DFT results

cubic Hf$_3$N$_4$ (Fd$\bar{3}$m, #227); B3PW91; theoretical minimum vertical band gap: 2.446 eV; vs lab value: Hf3N4 (I-43d): band gap 1.8 eV (at an unstated temperature, by x-ray absorption and emission)
rhombohedral LuCsSeTe (R3m, #160); HSE06; theoretical minimum vertical band gap: 2.448 eV
ZrGeO4 (I41md); evGW0@r2SCAN; theoretical minimum vertical band gap: 4.158 eV
rhombohedral PtN$_2$O$_2$ (R$\bar{3}$m, #166), under an applied pressure of 1 GPa; rev-vdW-DF2; theoretical minimum vertical band gap: 2.174 eV
CaF2 (Fm-3m), -0.75% uniaxial strain along [110]; mTASK; theoretical minimum vertical band gap: 11.28 eV; vs lab value: unstrained CaF2 (fluorite, Fm-3m): smallest direct gap 11.7 eV (single crystal, Γ15-Γ1 interband transition, above exciton peak, reflection spectra)
rhombohedral Zr$_3$N$_4$ (R$\bar{3}$m, #166); HSE06; theoretical minimum vertical band gap: 2.094 eV; vs lab value: Zr3N4 (cubic Th3P4 type, I-43d): band gap 1.6 eV (direct; spectroscopy combined with theory, soft X-ray spectroscopy)
Ba2AgAuSb2 (Pc), -0.5% uniaxial strain along [100]; HSE06; theoretical minimum vertical band gap: 0.513 eV
GaAl4P3As2 (R3m); LDA; theoretical minimum vertical band gap: 1.640 eV
tetragonal ordered Mg$_{0.5}$Zn$_{0.5}$Te (I$\bar{4}$2d, #122), biaxial ε$_∥$ = +0.5%, (110) plane; HSEsol+SOC; theoretical minimum vertical band gap: 2.384 eV; energy relative to the unstrained structure: 0.360 meV atom⁻¹; mean in-plane stress (negative in compression): 0.376 GPa
trigonal ordered Sc$_{0.5}$Al$_{0.5}$N (P3m1, #156), biaxial ε$_∥$ = +1%, (11$\bar{2}$0) plane; HSE06; theoretical minimum vertical band gap: 4.419 eV
tetragonal Zn$_2$SiO$_4$ (I$\bar{4}$2m, #121), uniaxial ε_[001] = +1%, ε$_⊥$ = 0; PBE0; theoretical minimum vertical band gap: 5.831 eV; vs lab value: unstrained Zn2SiO4 (willemite, R-3): band gap 5.4 eV
orthorhombic Hf$_2$N$_2$Se (Immm, #71); WC; theoretical minimum vertical band gap: 1.844 eV
tetragonal Zn$_3$BeTe$_4$ (I$\bar{4}$2m, #121), biaxial ε$_∥$ = -1%, (001) plane; r²SCAN; theoretical minimum vertical band gap: 2.334 eV
orthorhombic S (Cmme, #67); HSE06+D3; theoretical minimum vertical band gap: 2.006 eV
Li2LaYSe4 (P2/m); HSE06; theoretical minimum vertical band gap: 2.446 eV
cubic KSbF$_6$ (Fm$\bar{3}$m, #225); DD-PBE0; theoretical minimum vertical band gap: 13.28 eV